Calculated properties

MgBeZn4S6 in P3m1 was studied in PBEsol, where its direction-averaged hole mass m$_{h}$ (harmonic mean) equals 0.507 m0, its G$_{H}$ equals 31.84 GPa, its VRH Young's modulus equals 83.87 GPa, its elastic constant C$_{11}$ equals 125.2 GPa and its elastic constant C$_{12}$ equals 53.69 GPa.
Within HSE06, tetragonal Sr$_{2}$GaNbO$_{6}$ in I4/m, #87 is found to have a lowest q = 0 optical phonon frequency ν$_{opt}$ (minus sign if imaginary) of 13.56 1/cm.
Within GFN1-xTB (tight binding), orthorhombic SnSi$_{3}$ in Cmcm, #63 (biaxially strained by -1% in the (001) plane) is found to have an energy difference ΔE with respect to the unstrained lattice of 2.038 meV per atom and a mean in-plane normal stress in the tension-positive convention of -1.432 GPa.
orthorhombic CdSbP in I2$_{1}$2$_{1}$2$_{1}$, #24 was studied in HSE06, where its calculated smallest valence-to-conduction band gap at the same k-point equals 1.444 eV.
Within r²SCAN, monoclinic KTl$_{2}$TaO$_{4}$ in Cm, #8 (biaxially strained by -1% in the (001) plane) (remark: without LO-TO splitting) is found to have a highest phonon wavenumber at q = 0 (without LO–TO splitting) of 850 1/cm.
Within LDA, BN in F-43m (+1.5% shear strain between [110] and [001]) (remark: without LO-TO splitting) is found to have a highest phonon wavenumber at q = 0 (without LO–TO splitting) of 1097 1/cm. As measured, unstrained BN (F-43m) has a highest zone-centre phonon of 1054 cm⁻¹.
Au2GeSb in R3m was studied in PBEsol, where its elastic constant C$_{13}$ equals 89.52 GPa, its elastic constant C$_{33}$ equals 139.8 GPa, its elastic constant C$_{44}$ equals 15.72 GPa, its isotropically averaged Drude plasma energy equals 7.025 eV, its ω$_{p}$ (basal plane) equals 6.968 eV and its free-carrier plasma energy in the c direction equals 7.137 eV.
tetragonal Sc$_{2}$B$_{3}$N$_{5}$ in I-4m2, #119 (under 2 GPa) was studied in LDA, where its calculated band gap E$_{g}$ equals 0.00 eV.